First-principles data

* SnSe in Fmm2, at 1 GPa: rev-vdW-DF2 volume 27.9 Å³/atom; vs measured: SnSe (Fm-3m) at ambient pressure: volume 27.27 Å³/atom (diffraction)
* TaZrMo4 in F-43m, on the lattice of HfZrMo4: DFT-PBEsol lowest optical phonon at the zone centre (negative if imaginary) 122.0 cm⁻¹
* Ba2CuZnSn2 in P-6m2: DFT (r2SCAN) resistivity from phonons at 300 K (in the basal plane) 21.60 μΩ cm, resistivity from phonons at 300 K (along c) 3451 μΩ cm, electron-phonon coupling constant λ 0.252, electrons' mean free path at 300 K 11.70 nm
* Y2ZnAl in Imm2: PET-OMAD-S (machine-learned potential) elastic Debye temperature 281.8 K